DFT results

La₃Ge₂Cl (space group C2/m), (10-1) surface plane; r²SCAN; workfunction: 3.2 eV
Ag3SbSe4 (space group Pmn21), (120) surface; r2SCAN+rVV10; surface energy per unit area: 0.3 J/m2
spinel In₂HgS₄; HSE; calculated minimum direct band gap: 1.78 eV [experiment: smallest direct gap = 1.75 eV (optical reflection)]
InAgSeS (space group I2₁2₁2₁); r2SCAN+rVV10 with the gap of HSE06, with independent particles; maximum refractive index over all polarization directions at a wavelength of 1550 nm: 2.67
orthorhombic Mo₃Cr₂O₁₂; r2SCAN+U, with HSE06's ε∞; static dielectric constant κ: 7
VO (space group Pmmn); r²SCAN; max. atomic moment: 2.05 Bohr magnetons; spontaneous magnetization: 0.00 T; lowest energy among non-FM spin configurations, referenced to FM: -455 meV per magnetic atom
AlZnSbTe (space group Pmn2₁), temperature: 300; r2SCAN+rVV10; max. principal κL (300 K, BTE, r2SCAN): 15.61 W/m·K; average LTC at 300 K excluding isotope scattering, from r2SCAN Boltzmann transport calculations: 15.55 W/m·K; relative weight of four-phonon processes in the scattering of heat-conducting phonons at 300 K (r2SCAN Boltzmann transport): 14.4 %; phonon mean free path at 50% cumulative lattice thermal conductivity at 300 K (BTE, r2SCAN): 227.9 nm; lattice thermal conductivity along the a axis at 300 K from the Boltzmann transport equation with r2SCAN: 15.61 W/m·K; lattice thermal cond. κ_latt ∥ b (T = 300 K, r2SCAN, Boltzmann eq.): 14.82 W/m·K
Pb₃CaTe₄ (space group Cmmm); r2SCAN+rVV10; volume: 34 Å³ per atom
LuCs₃I₆ (space group C2), (131) surface plane; r2SCAN+rVV10; surface energy per unit area: 0.2 J/m2
Al₁₁Mn₄ (space group P-1), (011) surface plane; r²SCAN; surface energy per unit area: 1.5 J/m2
MnP-type PtGe (space group Pnma); r²SCAN; bulk elastic modulus: 160 GPa
Hf₂RbSe₆ (space group Immm); r2SCAN+rVV10; shear modulus μ: 29 GPa; tensile modulus: 74 GPa
CdAsP (space group I212121); r²SCAN; clamped-ion permittivity ε∞ computed with the r2SCAN functional: 11.10
Cu2MoO4 (space group I41/amd); r2SCAN+U; frequency of the most intense infrared-active mode: 887 1/cm; integrated intensity of the strongest infrared band: 2179 km/mol per formula unit; volume-normalized sum of all IR mode intensities: 35.23 km/mol per Å³; fraction of the total IR intensity in the strongest line: 60 %; frequency of the highest optical mode at q = 0 neglecting LO–TO splitting: 937 1/cm
RuCoSrO₅ (space group C2/c); r²SCAN; absorption length at 30.4 nm (TDDFT): 15.4 nm; absorption length at 58.4 nm (TDDFT): 9.2 nm; TDDFT reflectance at 30.4 nm: 1.39 %; TDDFT reflectance at 58.4 nm: 5.81 %
Au₄SrK₂ (space group R-3m); r2SCAN+rVV10; volume: 34 Å³ per atom
AgTmS₂ (space group I4₁md); r2SCANh, of the electrons alone, at long wavelengths; birefringence magnitude: 0.114; n: 2.533
melilite-type ZnBa₂Ge₂O₇, gap: HSE06, wavelength: 589, thickness: 500; r2SCAN with independent particles and HSE06's gap, where absorption reaches 1 per μm (remark: by direct transitions alone, 0.16 eV above the indirect gap); E(α = 1 μm⁻¹): 5.22 eV
Mn₆Sr₁₂O₂₃ (space group P-1); r2SCAN+U; bulk elastic modulus: 126 GPa
TaAuSr₂O₆ (space group P2₁/m); r²SCAN; net magnetization: 0.0 μ_B/atom
AlMoO3 (space group P21/c); Boltzmann equation in r2SCAN+U; r2SCAN+U coherence fraction κC/(κP + κC) at 300 K: 3.08 %; average frequency-normalised phonon broadening at 300 K at the r2SCAN+U level: 1.1 %
MoSc₂O₆ (space group P4₂/mnm); PBEsol's bands and phonons, by Fröhlich's formula; Fröhlich polaron coupling constant (electron or hole, whichever is larger): 3.7
InSc₂O (space group Cmcm); Boltzmann equation in r2SCAN; Wigner coherence term as a fraction of the total lattice thermal conductivity at 300 K (r2SCAN, Boltzmann transport): 1.25 %; mean phonon Γ/ω at 300 K (r2SCAN BTE): 0.97 %
KC₃O₅N₄H (space group P-1); HSE; calculated minimum direct band gap: 3.81 eV
BaLa3Te4 (space group Cmmm); r2SCAN+rVV10; bulk elastic modulus: 52 GPa
HfTl₂Te₃ (space group P2₁/m); Boltzmann equation in r2SCAN; Wigner coherence term as a fraction of the total lattice thermal conductivity at 300 K (r2SCAN, Boltzmann transport): 20.37 %; lattice thermal conductivity anisotropy ratio κ_max/κ_min at 300 K (BTE, r2SCAN): 2.63; 300 K lattice thermal conductivity (LTC) in the lowest-κ direction from r2SCAN Boltzmann transport calculations: 0.28 W/m·K; mean phonon Γ/ω at 300 K (r2SCAN BTE): 4.57 %; directionally averaged lattice contribution to the thermal conductivity at 300 K (DFT, r2SCAN): 0.444 W/m·K
Cr₃AlMg₂S₈ (space group R-3m); r²SCAN; bulk elastic modulus: 88 GPa
Hg₅Tm (space group Cmmm); r2SCAN with the coupling to phonons; linear specific heat coefficient at the r2SCAN level: 11.22 mJ/(mol K²)
CoTaGe (space group Pnma); r²SCAN; bulk elastic modulus: 233 GPa
ordered CdSnAs₀.₅P₁.₅ (space group C2); strained cells' levels (r2SCAN, without spin-orbit coupling); deformation potential constant E1 for electrons: 6.1 eV
Cs₂SrC₂O₆ (space group R-3m); BSE on r2SCAN; C K-edge linear dichroism: 26.00 Mb; E_CBM − E_peak for the first C K-edge XANES peak (BSE): 5.6 eV
ordered Ga₀.₂₅Al₀.₇₅N (space group Pmn2₁); HSE; volume: 11 Å³ per atom